First-principles data

[r2SCAN+rVV10] YBi3O2S4 (No. 99) (remark: or more): electron mass in the heaviest direction = 50 mₑ, hole mass in the heaviest direction = 50 mₑ
[r2SCAN's bands fitted to HSE06's (with spin-orbit coupling)] ZnBe4S5 (Imm2), temperature: 300, bands: hse06, carriers: holes, doping: 19: band gap of the bands used, in HSE06 with spin-orbit coupling = 3.87 eV
[r2SCAN] PbBr2 (Fm-3m): electronic permittivity by r2SCAN = 5.13
[r2SCAN] CaZn(SCN)4 (No. 2): energy of formation = -0.22 eV/atom
[r2SCAN, for the best-conducting or the mean polarisation] Rh4GeP (P4/mmm), wavelength: 960, thickness: 10: energy of the lowest plasmon for the best-conducting or the mean polarisation = 21.89 eV
[r2SCAN] Tb2HgTl3 (Cmmm): energy above competing phases = 13 meV/atom, states at Fermi level = 0.55 per eV per atom
[r2SCAN] VOsP (No. 62): density = 11.16 g/cm³, energy above competing phases = -7 meV/atom, cohesive energy = 6.02 eV/atom, states at Fermi level = 0.18 per eV per atom
[HSE06] layered LiRhO2 (No. 166): calculated least direct gap = 3.39 eV
[r2SCAN] TiTcH (P4/mmm): density = 7.43 g/cm³, energy above competing phases = 139 meV/atom, states at Fermi level = 0.35 per eV per atom
[r2SCAN+D4] N2S3O (No. 9): energy of formation = 0.11 eV/atom
[r2SCAN] LiHoIn2 (No. 63): volume = 22.8 Å³/atom
[r2SCAN] Sm2O2S (No. 164): holes' deformation potential = 3.6 eV, mobility of holes at 300 K by AMSET along the second-best axis = 25 cm²/(V s)
[r2SCAN] GaTaO4 (No. 109): volume = 10.8 Å³/atom
[r2SCAN, of the electrons alone, at long wavelengths] Nd2Ti2O5Se2 (No. 139): refractive index = 2.623, birefringence = 0.048
[r2SCAN] SrTaO3 (I4/mcm): net moment = 0.00 μB/atom
[HSE06+D3] HgF (No. 139): volume = 18.5 Å³/atom; vs measured: volume = 18.25 Å³/atom (diffraction)
[r2SCAN+rVV10] Na4SnW3O12 (No. 9): volume = 14.9 Å³/atom
[PBEsol] Pt2ZnAl2Si (P-4m2): phonon-limited resistivity at 300 K = 14.2 μΩ cm
[r2SCAN] Ti5O9(OH)2 (No. 5): volume = 10.5 Å³/atom
[r2SCAN] KScTe2 (No. 166): density = 4.32 g/cm³, energy above competing phases = -70 meV/atom, cohesive energy = 3.84 eV/atom
[phonons at Γ and the response to a field (r2SCAN+rVV10)] Hg2NbCl7 (No. 9), temperature: 300, bands: hse06, carriers: holes, doping: 19: static permittivity, as AMSET was given it = 12.2, polar phonon's effective energy = 15 meV
[DD-r2SCANH] normal spinel Mg2TiO4 (Fd-3m): calculated band gap = 7.74 eV
[phonons alone in PBEsol, at 300 K] MgAg5 (No. 164): mean free path of electrons at 300 K = 37.5 nm
[r2SCAN] MgCdSn2P4 (No. 7): calculated least direct gap = 1.39 eV
[r2SCAN] CsYO2 (No. 194): electronic permittivity = 3.82, lowest optical vibration at Γ = 45 cm⁻¹, highest vibration at Γ, with the longitudinal shift = 499 cm⁻¹, mean frequency of the polar vibrations = 181 cm⁻¹, ions' part of the static permittivity = 12.3
[r2SCAN] ScBeC (No. 187): phonon-limited resistivity at 300 K along the best direction in r2SCAN = 13.28 μΩ cm, ratio of the highest to the lowest resistivity by direction in r2SCAN = 1.14, phonon-limited resistivity at 77 K by Ziman's formula in r2SCAN = 0.55 μΩ cm, rise of the phonon-limited resistivity with temperature at 300 K in r2SCAN = 0.51 % per K, Drude lifetime of the electrons at 300 K in r2SCAN = 13.9 fs, plasma energy in r2SCAN = 4.94 eV
[r2SCAN] SrPd3Zn2 (P6/mmm): energy of formation = -0.68 eV/atom
[r2SCAN] Hg2SnCl6 (No. 160): volume = 30.8 Å³/atom
[r2SCAN] CsNa2CuO2 (No. 58): highest zone-centre line's slope with pressure = 8.71 cm⁻¹ per GPa, highest zone-centre line's Grüneisen parameter = 0.49, highest Raman-active line's slope with pressure = 9.36 cm⁻¹ per GPa, least Grüneisen parameter of a zone-centre line above 50 cm⁻¹ = -0.57, bulk modulus under hydrostatic pressure = 36 GPa, highest vibration at Γ, without the longitudinal shift = 647 cm⁻¹
[r2SCAN] Sr3CrN3 (P63/m): net moment = 0.00 μB/atom
[linear response in PBEsol] Ti2ZnN MAX phase: electron-phonon coupling λ = 0.41
[r2SCAN+rVV10] PtPb4 (P4/mcc): energy of formation = -0.12 eV/atom